Calculated properties

- ZrGaAl2 (I4/mmm), at 5 GPa: rVV10 volume per atom 17.1 A^3/atom
- Cu2ZnHfS4 (I-42m): SevenNet-0 (machine-learned potential) volume per atom 20.2 A^3/atom
- LiLa2TaS4O2 (P1): vdW-DF2 volume per atom 21.5 A^3/atom
- SiSe2 (Ibam), at 6 GPa: r2SCAN+rVV10 volume per atom 22.5 A^3/atom [lab value: SiSe2 (Ibam) at ambient pressure: volume = 28.25 Å³/atom (diffraction)]
- CdB2O4 (Cccm), +1.6% [100] uniaxial strain: r2SCAN+D3(BJ)-ATM volume per atom 9.4 A^3/atom
- BaHfN2 (P4/nmm): SCAN volume per atom 17.8 A^3/atom
- Be2Cd2STe3 (Pmm2): BLYP+D4 volume per atom 25.7 A^3/atom
- CoNi2Al3 (P-3m1): DFT-LDA volume per atom 11.3 A^3/atom
- In3Al2As5 (R3m), +1.5% [0001] uniaxial strain: HSE volume per atom 26.4 A^3/atom
- Y2HfZrSb2 (Immm): SevenNet-0 (machine-learned potential) volume per atom 25.3 A^3/atom
- W2SnS3Se3 (Cm), -0.8% biaxial strain in the (001) plane: PET-OMat-S+D3(BJ) (machine-learned potential) volume per atom 20.4 A^3/atom
- NaBaSF (P4/nmm), +1.2% [001] uniaxial strain: GGA-PBEsol volume per atom 22.0 A^3/atom
- ZnTiTeO6 (P312): SevenNet-0 (machine-learned potential) volume per atom 11.6 A^3/atom
- Sc2SnSe4 (C2/m): PET-OMAD-S (machine-learned potential) volume per atom 25.6 A^3/atom
- LaBi2O4Br (P4/mmm), -0.8% uniaxial strain along [100]: vdW-DF3-opt1 volume per atom 18.2 A^3/atom
- TiIr5P (P4/mmm): HISS volume per atom 14.0 A^3/atom
- Ga4TeSeS2 (Cm): r2SCAN+D3(BJ) volume per atom 24.9 A^3/atom
- HfGe2TiO8 (Cmm2): GGA-PBEsol volume per atom 10.4 A^3/atom
- InGa4PAs4 (R3m): r²SCAN volume per atom 23.3 A^3/atom
- SrZnGaN (P4/nmm): r²SCAN volume per atom 18.2 A^3/atom
- AlAs (Pa-3): GFN1-xTB (tight binding) volume per atom 19.4 A^3/atom [lab value: AlAs (F-43m): volume = 22.67 Å³/atom (diffraction)]
- CoNi (R-3m): CHGNet 0.3.0 (machine-learned potential) volume per atom 10.8 A^3/atom
- VNi2Si2 (I4/mmm): BLYP volume per atom 13.2 A^3/atom
- Pb5S3Se2 (R-3m), -1.5% [0001] uniaxial strain: DFT-LDA volume per atom 26.0 A^3/atom